At the PBE level, P2Te2U3 (space group I213, no. 199) shows an E_form of -0.70 eV/atom.

According to r²SCAN, CoGeIrMn (space group P4/nmm, no. 129) has a theoretical density of 12.28 g/cm3, a ΔE vs. competing phases of 7 meV atom⁻¹, an E_coh of 5.08 eV/atom and a N(EF) of 0.19 per eV per atom.

At the r²SCAN+rVV10 level, AuBaBi (space group F-43m, no. 216) shows an average volume per atom of 33.0 Å³/atom. Measurements on AuBaBi (P63/mmc) find a volume of 31.84 Å³/atom (diffraction).

At the r²SCAN+U level, Br2Cl2GeV (space group I212121, no. 24) shows an average volume per atom of 27.9 Å³/atom.

At the r²SCAN level, Cl4F11Sc5 (space group P4/mmm, no. 123) shows a theoretical density of 2.47 g/cm3, a ΔE vs. competing phases of 22 meV atom⁻¹ and an E_coh of 5.50 eV/atom.

According to r²SCAN+U fit to orders, Co3Fe8O16Zn (space group P-4m2, no. 115) (transition: Curie) has a MFA Curie temperature from a fit to different magnetic orderings of 348 K, a Weiss constant from a fit to ordered spin states of -240 K, a magnon bandwidth from energy mapping of 98 meV and a spin-wave stiffness constant from a fit to the energies of magnetic configurations of 73 meV Å².

According to r²SCAN, Mn3AlN (space group Pm-3m) has a theoretical density of 5.62 g/cm3, an E_coh of 4.03 eV/atom and a N(EF) of 0.23 per eV per atom.

At the r²SCAN level, BCrO4Pb (space group Pnma, no. 62) shows a largest site-resolved magnetic moment of 2.37 μB, a net magnetization of 0.00 T and a ferromagnetic stabilization energy relative to the lowest competing magnetic order of -4 meV per magnetic atom.

At the HSE06 level, BiF7Lu2O (space group P1, no. 1) shows a computed smallest direct band-gap energy Eg,dir of 6.44 eV, a theoretical density of 7.97 g/cm3 and a ΔE vs. competing phases of 50 meV atom⁻¹.

According to r²SCAN+rVV10, K2SiN2 (space group Ibam) has a total magnetic moment per atom of 0.00 μB/atom.

According to PBE, C2MoW (space group P-6m2, no. 187) has a total magnetic moment per atom of 0.00 μB/atom.

According to r²SCAN+rVV10, RbBeP (space group Pnma) has an average volume per atom of 24.2 Å³/atom.